| compound | symmetry | system | measured | method | remark | result |
|---|---|---|---|---|---|---|
| Mg₂CrN₃ | P1̄ | - | - | r2SCAN meta-GGA | - | bulk modulus B 146 GPa |
| Tl9GaTi3O12 | Pm | - | - | r2SCAN meta-GGA | - | calculated bandgap 2.04 eV |
| WB₃(101̄2) slab | P6₃/mmc | - | - | r2SCAN meta-GGA | - | surface energy 2.99 J m⁻² |
| Cs3RbHfO4 | Ima2 | - | - | r2SCAN+rVV10 | - | crystallographic density Dx 4.86 g cm⁻³; E_coh per atom 4.54 eV per atom |
| Ca₂Pd₁₂AgTl | Cmme | - | - | BEEF-vdW | - | crystallographic density Dx 9.86 g cm⁻³; electronic density of states at the Fermi level N(EF) 1.12 per eV per atom |
| Rb2NaVSe4 | Fddd | - | - | r2SCAN+rVV10 | - | crystallographic density Dx 3.55 g cm⁻³; formation energy with respect to competing phases 30 meV atom⁻¹; E_coh per atom 3.49 eV per atom |
| AgCl | P6₃/mmc | - | AgCl (Fm-3m): band gap 3.0 eV | HSE06 hybrid DFT | - | calculated bandgap 2.81 eV |
| LiCa₄GaAs₂Te₃ | P2₁/c | - | - | r2SCAN+rVV10 | - | crystallographic density Dx 4.32 g cm⁻³; E_coh per atom 3.93 eV per atom |
| Ba8ScHf3Ta4O24 | P4/mmm | - | - | r2SCAN meta-GGA | the magnetic order is undecided | maximum magnetic moment on an individual atom 0.08 Bohr magnetons; μ_0M_s 0.02 T; unsigned degree of spin polarisation at EF 9 %; magnetic energy difference ΔE = E_other − EFM (lowest-energy other order) 2 meV per magnetic atom |
| Zr₆Pb₃C₄ | P6̄m2 | - | - | r2SCAN meta-GGA | - | volume 17.9 Å3/atom |
| BeAlF5 | Pnma | (201) surface | - | r2SCAN meta-GGA | - | surface energy 0.81 J m⁻² |
| Be₄TiN₄ | P2/c | - | - | r2SCAN meta-GGA | - | bulk modulus B 219 GPa |
| Mg3Pt5Ge | P4/nmm | - | - | r2SCAN meta-GGA | - | volume 15.8 Å3/atom |
| filled skutterudite PrFe₄As₁₂ | - | - | saturation moment per atom 0.1353 μB (filled skutterudite, LaFe4P12 type, single crystal, 2 K, SQUID magnetometry) | r2SCAN meta-GGA | 4f moments left out; the magnetic order is undecided | net spin moment 0.06 Bohr magnetons per atom |
| Ba₃HgNb₂O₉ | P3̄m1 | - | - | the study of doping limits (r2SCAN, against HSE06's band edges) | - | p-type pinning energy relative to the VBM 1.66 eV |
| Ca₂Ni₅O₁₂ | P1̄ | - | - | r2SCAN+U+rVV10 | - | crystallographic density Dx 4.45 g cm⁻³; formation energy with respect to competing phases 74 meV atom⁻¹ |
| K₁₂Cd₆Te₁₁ | P1 | - | - | r2SCAN meta-GGA | - | crystallographic density Dx 3.70 g cm⁻³; formation energy with respect to competing phases 37 meV atom⁻¹; E_coh per atom 2.43 eV per atom |
| Bi₃InS₆ | P2₁/m | - | - | an optimally tuned hybrid (PBE-based, with a spin-orbit correction) | - | calculated direct–fundamental bandgap difference (optimally tuned hybrid functional) 0.08 eV |
| ordered Hg₀.₂₅Zn₀.₇₅P₂ | Pc | - | - | r2SCAN meta-GGA | - | E_f -0.25 eV per atom |
| Ca4V2O9 | P-1 | (110) surface | - | r2SCAN+U | - | surface energy 0.62 J m⁻² |
| NaMgBi | P6̄2m | face: (0 0 1) | - | a learned potential, on slabs that it relaxed and DFT didn't | - | area-weighted surface energy of the Wulff shape (MLIP-relaxed slabs, no DFT relaxation) 0.55 J m⁻²; relative area of the predominant {hkl} family on the equilibrium crystal shape (ECS), from MLIP-optimized slabs without DFT reoptimization 42 %; flatness of the Wulff polyhedron based on surface slabs relaxed only with a machine-learned force field 1.19; equilibrium morphology elongation (slabs optimised with an ML potential, not with DFT) 1; sphericity Ψ of the Wulff construction from slabs optimized with a machine-learned interatomic potential and not with DFT 0.96; A({001})/A_total in the Wulff construction (slabs relaxed by MLIP only, not DFT) 2 % |
| Cs₂Ca₂BiSb | P4/nmm | - | - | r2SCAN+rVV10 | - | E_f -0.98 eV per atom |
| CaGaAl3O7 | C2 | carriers: electrons | - | HSE06 hybrid DFT | - | HSE06 minimum same-k energy spacing from the lowest conduction band to the next near the conduction band minimum (up to 5 eV) 2.66 eV |
| ordered Hg₀.₅Cd₀.₅Te₀.₂₅Se₀.₇₅ | C2 | - | - | r2SCAN+rVV10 | - | E_f -0.43 eV per atom |
| Cs4Cu3AuSi4S12 | C2 | - | - | r2SCAN+rVV10 | - | volume 27.2 Å3/atom |
| BeCdZn₂P₈ | C2 | - | - | HSE06 hybrid DFT | - | calculated bandgap 1.87 eV |
| Sr₂BiI | R3̄m | - | - | r2SCAN+rVV10 | - | volume 40.3 Å3/atom |
| Mn₂GeO₆ | P4₂/mnm | - | - | r2SCAN meta-GGA | - | bulk modulus B 254 GPa |
| Rb₂Sc₆Se₆S₃(0001) slab | P3̄1m | - | - | r2SCAN meta-GGA | - | work function φ 2.38 eV |
| Fe₁₄Pd₄₄BeSi | Pm | - | - | r2SCAN meta-GGA | - | calculated bandgap 0.00 eV |
| SmNi₄P₂ | Pnnm | - | - | DFT-LDA | 4f moments left out | net spin moment 0.00 Bohr magnetons per atom |
| orthorhombic PrGaO₃(112) slab | - | - | - | r2SCAN meta-GGA | - | surface energy 1.29 J m⁻² |